Calculated properties

## triclinic NiZnSb2O5 in P-1, triclinic
r2SCAN+U+rVV10 results
magnetic moment: 0.00 μB/atom

## trigonal GeSe2S in P3_221, trigonal, (0001) face
r²SCAN results
surface energy: 0.20 J/m2

## triclinic Pt3Ni2 in P-1, triclinic
r²SCAN results
shear modulus: 81 GPa
Young's modulus: 218 GPa

## monoclinic SnMnBi2S6 in P2_1/c, monoclinic
r2SCAN+rVV10 results
volume: 23.0 Å³/atom

## Pt2PdGa in I4/mmm
GGA-PBEsol results
magnetic moment: 0.00 μB/atom

## orthorhombic MoGe in Pnma, orthorhombic, NSP calculation
r2SCAN+rVV10 results
volume: 16.0 Å³/atom

## tetragonal SnZn2Se4 in I-42m, tetragonal, light: 520, lifetime: 1, gap: G0W0, bands: semilocal
a photovoltaic cell's simulation (drift-diffusion, with G0W0's gap and AMSET on r2SCAN's bands) results
cell efficiency under the laser at 520 nm: 60.0 %
open-circuit voltage under the laser at 520 nm: 1.81 V
short-circuit current per watt under the laser at 520 nm: 400 mA/W
fill factor under the laser at 520 nm: 83 %

## orthorhombic Bi3RhCa3 in Cmce, orthorhombic
r²SCAN results
volume: 30.5 Å³/atom

## trigonal TiCo3S5 in P-3m1, trigonal
r2SCAN+rVV10 results
remark: the magnetic order is undecided
magnetic moment: 0.06 μB/atom

## stannite-type HgCu2SiTe4, (001) face
r2SCAN+rVV10 results
ionization potential: 4.77 eV

## BiSi2O4 in C2
r2SCAN+rVV10 results
remark: the magnetic order is undecided
magnetisation: 0.01 T
size of the spin polarisation at Fermi level: 6 %
lead of parallel spins over the best other order: 0.0 meV per magnetic atom

## α-PbO2-type SnO2, NSP calculation
r2SCAN+rVV10 results
volume: 11.8 Å³/atom
measured: SnO2 (P42/mnm): volume = 11.91 Å³/atom (diffraction)